DFT results

trigonal AlBN₂ (P3m1); r2SCANh; calculated minimum direct band gap 6.462 eV
tetragonal PbCsBr₂I (P4/mmm), ε_biax = +0.8% in the (100) plane; GW (G0W0@PBE); calculated minimum direct band gap 2.099 eV
10H-zinc sulfide, P63mc (form 1) before relaxation; PBE0@PBE; calculated minimum direct band gap 4.177 eV; vs measured: ZnS (sphalerite, F-43m): band gap = 3.6 eV
β-antimony tetroxide (C2/c); AM05; calculated minimum direct band gap 2.314 eV; vs measured: SbO2 (Pna21): band gap = 3.26 eV (powder, UV-vis absorption at room temperature)